Calculated properties

r2SCAN gives a (0 1 2) slab of Sb3 Se6 Y1 in P21/c, monoclinic (remark: may be polar) a surface energy of 0.28 J/m2. r²SCAN+rVV10 predicts that O5 Te2 in C2/c, monoclinic has a volume of 12.8 Å³/atom. When O5 Te2 (P21) is measured, the volume is 13.85 Å³/atom (diffraction). r²SCAN+rVV10 predicts that Ac1 O6 Ta2 in Pmma, orthorhombic has a net moment of 0.00 μB/atom. PBEsol, for the best-conducting or the mean polarisation predicts that LiZrSe2 in I41/amd (wavelength: 555, thickness: 200) has an energy of the lowest plasmon for the best-conducting or the mean polarisation of 1.48 eV. r²SCAN+rVV10 gives ordered Cd0.5Zn0.5Se in P-4m2, tetragonal a shear modulus of 20 GPa and a Young's modulus of 55 GPa. linear response in r²SCAN gives Nb4 O5 Ti1 in P4/mmm, tetragonal (spin-orbit: if heavy) an electron-phonon coupling λ in r2SCAN, with any correction for spin-orbit coupling of 0.42. r2SCAN gives Mo1 Nb3 Ti1 V7 in Cm, monoclinic a density of 7.08 g/cm³, an energy above competing phases of 22 meV/atom, a cohesive energy of 5.22 eV/atom and a states at Fermi level of 0.92 per eV per atom. r²SCAN+U, with HSE06's ε∞ predicts that CuBe4O5 in C2 has a highest vibration at Γ, with the longitudinal shift of 1012 cm⁻¹ and a width of negative permittivity between 770 and 1250 cm⁻¹ of 173 cm⁻¹. HSE06 predicts that Cl6 Cs2 Mg1 Sn1 in Fm-3m, cubic has a calculated least direct gap of 4.25 eV. r2SCAN predicts that C4 Nb1 Re1 Zr2 in P63/mmc, hexagonal has an energy of formation of -0.55 eV/atom. r²SCAN+U predicts that Ni13 O16 Zn3 in Im-3m, cubic has a density of 6.81 g/cm³ and an energy above competing phases of 22 meV/atom. PBEsol predicts that Rh1 Sb3 Ti5 in P63/mcm, hexagonal has a net moment of 0.00 μB/atom. a learned potential, on a structure that the potential relaxed and DFT didn't predicts that Be1 K1 P1 in P63/mmc, hexagonal has a volume by a learned potential, on a structure that it relaxed and DFT didn't of 20.47 Å³ per atom, a formation energy by a learned potential, on a structure that it relaxed and DFT didn't of -0.547 eV per atom and an energy above rivals by a learned potential, on a structure that it relaxed and DFT didn't of 13 meV per atom. r2SCAN predicts that Rh4 Sb1 Sc3 Te3 Ti1 in P-42m, tetragonal has a volume of 20.2 Å³/atom. HSE06 predicts that VP2O7 in P21/c has a calculated least direct gap of 2.80 eV. r²SCAN+rVV10 predicts that the (100) surface of alpha-CF4 in C2/c has an ionization energy of 10.82 eV. r²SCAN+rVV10 predicts that K1 Sb1 Te2 in R-3m, rhombohedral has a volume of 35.0 Å³/atom. r2SCAN gives Be3 Mg1 Se4 in P-43m, cubic a bulk modulus of 70 GPa. r2SCAN predicts that a (0 1 1) slab of Ba1 Ni1 O3 in Pnma, orthorhombic (non-spin-polarized) has a surface energy of 0.69 J/m2. r²SCAN+rVV10 predicts that Bi2 Li1 Sb1 Sn1 in R-3m, rhombohedral has an energy of formation of -0.18 eV/atom. r2SCAN predicts that As5 Cd2 Ga3 In2 S5 Zn3 in Pmm2, orthorhombic has a volume of 23.4 Å³/atom. PBEsol predicts that As2 Cd2 La1 Li2 Sb2 Sc1 in P-3m1, trigonal has a bulk modulus of 58 GPa. HSE06 gives O10 P2 Pb2 U1 in P-1, triclinic a net moment of 0.00 μB/atom. Boltzmann equation in r²SCAN+U predicts that Fe1 O6 V2 in C2/c, monoclinic (temperature: 300) has a mean width of the phonons, as a share of their frequency, at 300 K by the Boltzmann equation in r2SCAN+U of 3.87 % and a share of the lattice thermal conductivity that is tunnelling between modes at 300 K by the Boltzmann equation in r2SCAN+U of 20.06 %. r²SCAN+rVV10 gives Zn4Ga2Te5 in I41/amd a net moment of 0.00 μB/atom. r²SCAN, with independent particles gives ordered In0.5Ga0.5O in R-3m, rhombohedral a film's extinction coefficient k at 248 nm of 1.06 and a film's refractive index n at 248 nm of 1.52. r2SCAN predicts that As2 Ge2 Li2 O10 in R3, rhombohedral has an energy of formation of -1.66 eV/atom. r2SCAN predicts that Ge1 Mn1 N2 in Pna21, orthorhombic has a density of 5.46 g/cm³, an energy above competing phases of 7 meV/atom and a cohesive energy of 4.57 eV/atom. Experiment gives it a density of 5.15 g/cm³ (MgGeN2 type, orthorhombic, hydrostatic displacement in CCl4). r2SCAN predicts that Al1 C3 Li1 Si2 in Cmc21, orthorhombic has an electronic permittivity by r2SCAN of 7.04. r²SCAN+rVV10 predicts that F4 N2 O2 Zn1 in Pmmn, orthorhombic has an energy of formation of -1.21 eV/atom. HSE06 gives Ga1 Ge1 Li1 O4 in P4122, tetragonal a calculated least direct gap of 4.80 eV, a calculated band gap with spin-orbit coupling of 4.80 eV, a density of 5.32 g/cm³ and an energy above competing phases of 44 meV/atom. r²SCAN+DMFT at 600 K with no U on the anions predicts that Cr2(SO4)3 in R-3 has a photon energy at which an insulator's absorption reaches 5 per μm by DMFT of 3.6 eV, a solar absorptance of an insulator's 200 nm film by DMFT of 2 %, an absorption coefficient at 633 nm by DMFT of 0.0 per μm, a reflectance at 633 nm by DMFT of 8 % and a gap of the paramagnet in DMFT's optics of 2.8 eV.